First-principles data

When B(C(F)(F)C(F)(F)F)Cl2, 100 °C is calculated with B3LYP-D3(BJ), the E_saddle (oxide) is 0.12 eV and the energy change for the reaction on oxide is -0.77 eV.

In experiments on NdVO4 (I41/amd), the volume is 14.39 Å³/atom (diffraction). When NdVO4 in I41/amd is calculated with DFT (PBEsol), the volume is 14.3 Å³ per atom.

When niobium-doped MoS₂ with a dopant concentration of 10^19.5 cm⁻³, grown at 700 °C and anion share 0 is calculated with VASP (PBEsol), the log10 of the p-type carrier density in 1/cm³ is 19.04 and the dopant chemical potential relative to saturation is -0.197 eV.

When TiO2 (P42/mnm) is measured, the volume is 10.39 Å³/atom (diffraction). When titanium dioxide in I4̄2d, no. 122 is calculated with r2SCAN+rVV10, the volume is 23.2 Å³ per atom.

We ran DFT (PBE) on TaPt in Cmcm and found that its formation enthalpy is -0.56 eV atom⁻¹.

When PbTeO3 in I4mm is calculated with rev-vdW-DF2, the magnetization M is 0.00 μB per atom.

When the KGeSiH(0001) surface in P3m1, no. 156 is calculated with r2SCAN+rVV10 (remark: may be polar), the surface energy per unit area is 0.56 J m⁻².

We ran an estimate of Ce³⁺'s light (PBEsol ΔSCF and a learned potential's force constants) on TlCaI₃ in Cmcm, no. 63 and found that its Ce(III) luminescence Stokes shift (est.) is 0.19 eV and its estimated PL linewidth of each Ce(III) doublet component at T = 300 K is 168 meV.